{"compound": "IrAsTe", "space_group": "P2_13", "system": "(001) surface, 9.2 Å film", "method": "r²SCAN+rVV10", "ionisation energy [eV]": 4.99}
{"compound": "AgInSTe", "space_group": "Cc", "system": "(010) surface, 13.0 Å film", "method": "DFT (r2SCAN)", "ionisation energy [eV]": 5.70}
{"compound": "Ga2TeS", "space_group": "P6_3mc", "system": "free-standing 2D crystal, 1 layer", "method": "rSCAN", "remark": "doubtful", "ionisation energy [eV]": 5.11}
{"compound": "PbSnS2", "space_group": "Pmmn", "system": "(100) surface, 8.2 Å film", "method": "TASK", "ionisation energy [eV]": 4.45}
{"compound": "NaIBr3", "space_group": "P-1", "system": "(001) surface, 16.1 Å film", "method": "DFT (r2SCAN)", "ionisation energy [eV]": 6.83}
{"compound": "Pb4SnTe5", "space_group": "I4/mmm", "system": "(100) surface, 4.5 Å film", "method": "DFT (PBEsol)", "ionisation energy [eV]": 4.53}
{"compound": "Tl5BiSe4", "space_group": "C2/m", "system": "(010) surface, 4.3 Å film", "method": "hybrid DFT (HSE06)", "ionisation energy [eV]": 4.57}
{"compound": "Sb2Se3", "space_group": "P21/m", "system": "(010) surface, 4.0 Å film", "method": "hybrid DFT (HSE06)", "ionisation energy [eV]": 5.80, "expt.": "Sb2Se3 (orthorhombic, Pbnm setting, Pnma): ionisation energy 5.13 eV ((100) face, XPS valence band edge and secondary electron cut-off)"}
{"compound": "Pb4S3Se", "space_group": "Pmmn", "system": "(100) surface, 8.4 Å film", "method": "hybrid DFT (HSE06)", "ionisation energy [eV]": 4.93}
{"compound": "Be2MgP2", "space_group": "P-3m1", "system": "(11-20) surface, 7.3 Å film", "method": "WC", "ionisation energy [eV]": 5.16}
{"compound": "GaBiSe3", "space_group": "P2_1/m", "system": "(010) surface, 11.7 Å film", "method": "DFT (PBEsol)", "remark": "doubtful: the cells may differ in a second way, such as a distortion that only some of them made, so their differences needn't come from the stated change", "ionisation energy [eV]": 5.42}
{"compound": "Ga2BAs2Sb", "space_group": "Imm2", "system": "(100) surface, 5.8 Å film", "method": "DFT-LDA", "ionisation energy [eV]": 5.27}
{"compound": "Cu2O", "space_group": "Cmcm", "system": "(110) surface, 13.1 Å film", "method": "DFT-LDA", "ionisation energy [eV]": 5.80, "expt.": "Cu2O (Pn-3m): ionisation energy 5.15 eV (photoemission threshold)"}
{"compound": "MgS2", "space_group": "Pa-3", "system": "(001) surface, 15.2 Å film", "method": "hybrid DFT (HSE06)", "ionisation energy [eV]": 6.20}
{"compound": "CdHg3Te4", "space_group": "R3m", "system": "(11-20) surface, 11.5 Å film", "method": "DFT-LDA", "ionisation energy [eV]": 5.13}
{"compound": "TlAsS2", "space_group": "P-1", "system": "sheet, 2 layers", "method": "DFT-LDA", "ionisation energy [eV]": 5.06}
{"compound": "CsClF", "space_group": "I4/mmm", "system": "(110) surface, 12.0 Å film", "method": "vdW-DF2", "ionisation energy [eV]": 6.12}
{"compound": "VCsCl6", "space_group": "C2/m", "system": "(010) surface, 6.9 Å film", "method": "DFT (PBEsol)", "ionisation energy [eV]": 7.02}
{"compound": "ZnRbP", "space_group": "P-6m2", "system": "(11-20) surface, 6.1 Å film", "method": "SG4", "ionisation energy [eV]": 3.40}
{"compound": "NH4At", "space_group": "P-43m", "system": "(110) surface, 12.3 Å film", "method": "DFT (r2SCAN)", "ionisation energy [eV]": 5.13}
{"compound": "In3AsS3", "space_group": "Cm", "system": "(010) surface, 8.1 Å film", "method": "r²SCAN+rVV10", "ionisation energy [eV]": 6.13}
{"compound": "CsGeTaS5", "space_group": "P-1", "system": "(100) surface, 13.2 Å film", "method": "DFT (r2SCAN)", "ionisation energy [eV]": 5.42}
{"compound": "Pb2CaTe3", "space_group": "Immm", "system": "(010) surface, 12.8 Å film", "method": "vdW-DF3-opt1", "ionisation energy [eV]": 4.71}
{"compound": "Zn2SeTe", "space_group": "I-42d", "system": "(110) surface, 14.5 Å film", "method": "DFT (r2SCAN)", "ionisation energy [eV]": 5.66}
{"compound": "W2Ta2O11", "space_group": "R-3m", "system": "free-standing 2D crystal, 2 layers", "method": "HSE06+D3(BJ)", "ionisation energy [eV]": 10.10}
{"compound": "SnGeSeTe", "space_group": "R3m", "system": "(11-20) surface, 4.2 Å film", "method": "LAK", "ionisation energy [eV]": 4.84}
{"compound": "SnK2Br4", "space_group": "C2/m", "system": "(100) surface, 12.4 Å film", "method": "DFT-LDA", "ionisation energy [eV]": 6.63}
{"compound": "BiAs3Se6", "space_group": "P2_1/m", "system": "(100) surface, 21.9 Å film", "method": "hybrid DFT (HSE06)", "ionisation energy [eV]": 5.51}
{"compound": "In5PAs2Sb2", "space_group": "I-4m2", "system": "(100) surface, 8.8 Å film", "method": "DFT (PBEsol)", "ionisation energy [eV]": 4.62}
{"compound": "AuK5Cl4", "space_group": "C2/m", "system": "(100) surface, 12.9 Å film", "method": "HSE12s+SOC", "ionisation energy [eV]": 3.76}
{"compound": "Cd4MgO5", "space_group": "I4/m", "system": "(001) surface, 9.2 Å film", "method": "DFT (r2SCAN)", "ionisation energy [eV]": 4.98}
{"compound": "CsBr", "system": "(10-10) film, about 13 Å thick, with Tl for the outermost Cs", "method": "DFT (r2SCAN)", "ionisation energy [eV]": 5.91}